Calculations on chalcopyrite CuGaTe2 (I-42d) with HSE06 yield a calculated lowest direct bandgap of 1.283 eV. In experiments on it, the band gap is 1.23 eV (chalcopyrite).
Calculations on α-thorium(IV) chloride (101) (11.5 Å film) with OFR2 yield a calculated lowest direct bandgap of 4.017 eV.
Calculations on NiMgO3 (100) (Pnma, no. 62) (7.7 Å film) with HSEsol yield a calculated lowest direct bandgap of 1.110 eV.
With HSE06, we obtain for AgBiF4 (P4/mmm) a calculated lowest direct bandgap of 4.045 eV.
Calculations on TlGeI3 (010) (Pnma, no. 62) (4.3 Å film) with HSE06 yield a calculated lowest direct bandgap of 3.424 eV.
With HSEsol, we obtain for Pb5STe4 (R-3m) a calculated lowest direct bandgap of 0.996 eV.
With HISS, we obtain for ordered SnS0.2Se0.8 (I4/mmm, no. 139) (remark: doubtful: the gap is so narrow that the bands may be crossed or inverted) a calculated lowest direct bandgap of 0.091 eV.
With HSE12s, we obtain for ZnRb2AsH (010) (P2_1/m, no. 11) (8.4 Å film) a calculated lowest direct bandgap of 1.466 eV.
With PBEsol+D3(BJ), we obtain for MgB2C2 (001) (Pnnm, no. 58) (6.9 Å film) a calculated lowest direct bandgap of 1.366 eV.
With WC, we obtain for BeRbCl3 (010) (Cmc2_1, no. 36) (20.6 Å film) a calculated lowest direct bandgap of 5.114 eV.
With HSE06, we obtain for the (11-20) surface of Lu2Te3 (R-3) (3.7 Å film) a calculated lowest direct bandgap of 1.754 eV.
Calculations on anti-CdCl2-type caesium oxide (11-20) (12.4 Å film) with LDA yield a calculated lowest direct bandgap of 0.803 eV. In the lab, bulk Cs2O (R-3m) shows a smallest direct gap of 2.2 eV (powder, 4.2 K, optical absorption).